{"compound": "BiNbBr₈", "space_group": "#12", "system": "(001) biaxial strain, ε = -1.5%", "method": "HSE06@PBE", "calculated energy band gap [eV]": 1.50}
{"compound": "Hf2P3I3", "space_group": "Pm", "system": "+2% biaxial strain in the (001) plane", "method": "optB88-vdW", "calculated energy band gap [eV]": 0.15}
{"compound": "HfTiS₂Se₂", "system": "2D sheet, strained +6% along both in-plane axes", "method": "PBEsol", "calculated energy band gap [eV]": 0.51}
{"compound": "Sn2HfTiO6", "space_group": "I4mm", "method": "RPBE", "calculated energy band gap [eV]": 1.49}
{"compound": "Pb₂AlNbO₆", "space_group": "#123", "method": "PBEsol", "calculated energy band gap [eV]": 0.84}
{"compound": "Na₂PtH₆", "space_group": "#225", "system": "(001) biaxial strain, ε = +2%", "method": "GW (G0W0 from PBE)", "calculated energy band gap [eV]": 5.76}
{"compound": "SrTiI2", "space_group": "P-3m1", "system": "on the lattice of SrZrI2", "method": "LDA", "calculated energy band gap [eV]": 0.00}
{"compound": "Pb₂HfTiO₆", "space_group": "#87", "system": "(001) biaxial strain, ε = +0.8%", "method": "HSE06", "calculated energy band gap [eV]": 3.47}
{"compound": "Cu2FeSnS4", "space_group": "Fmm2", "system": "+1% uniaxial strain along [100]", "method": "PBE0", "calculated energy band gap [eV]": 1.90, "experiment": "unstrained Cu2FeSnS4 (I-42m): band gap 1.5 eV"}
{"compound": "Hf₃ZrS₈", "space_group": "#12", "system": "ε_[001] = +0.8%, uniaxial", "method": "PBE+D3(BJ)", "calculated energy band gap [eV]": 0.76}
{"compound": "disilicon dinitride oxide (Si₂N₂O)", "space_group": "#36", "system": "ε_[010] = +1%, uniaxial", "method": "HSE06@PBE", "calculated energy band gap [eV]": 6.38}
{"compound": "Y₃Sc₂Al₂N₇", "space_group": "#160", "system": "(0001) biaxial strain, ε = -0.5%", "method": "BLYP", "calculated energy band gap [eV]": 0.26}
{"compound": "TiZrO₄", "space_group": "#65", "method": "PBEsol", "calculated energy band gap [eV]": 2.05, "experiment": "TiZrO4 (alloy, Pbcn): band gap 3.65 eV (diffuse reflectance at room temperature)"}
{"compound": "Li₂BiNbO₆", "space_group": "#38", "system": "ε_[010] = -1.5%, uniaxial", "method": "PBEsol", "remark": "doubtful: the gap is so narrow that the bands may be crossed or inverted", "calculated energy band gap [eV]": 0.09}
{"compound": "germanium monoselenide (GeSe)", "space_group": "#186", "method": "HSE06", "calculated energy band gap [eV]": 1.30, "experiment": "GeSe (Pnma): band gap 1.0 eV (single crystal, optical absorption)"}
{"compound": "TaNbO₅", "space_group": "#10", "method": "PBEsol", "calculated energy band gap [eV]": 2.71}
{"compound": "Ta₃SeI₇", "space_group": "#186", "system": "under 8 GPa pressure", "method": "PBE0@PBE", "calculated energy band gap [eV]": 1.79}
{"compound": "CaBi₂SnO₆", "space_group": "#148", "system": "(0001) biaxial strain, ε = -1.5%", "method": "HSE06", "calculated energy band gap [eV]": 3.82}
{"compound": "GeSiO₄", "space_group": "#44", "method": "GLLB-SC", "calculated energy band gap [eV]": 7.50}
{"compound": "NiIrCo", "space_group": "#156", "system": "shear strain of +1.5% between the [0001] and [112̄0] directions", "method": "PBE", "remark": "doubtful", "calculated energy band gap [eV]": 0.00}
{"compound": "PbSi₄C₄Sn", "space_group": "#44", "method": "PBE+D3(BJ)", "calculated energy band gap [eV]": 0.00}
{"compound": "InGa₂AlP₄", "space_group": "#8", "method": "HSE06@PBE", "calculated energy band gap [eV]": 2.17}
{"compound": "aluminium oxide (Al₂O₃)", "space_group": "#160", "system": "ε_[0001] = +1.6%, uniaxial", "method": "HSE06@PBE", "calculated energy band gap [eV]": 5.71, "experiment": "unstrained Al2O3 (phase not stated): band gap 8.8 eV"}
{"compound": "CsPbI3", "space_group": "Amm2", "method": "PBE0@PBE", "calculated energy band gap [eV]": 2.59}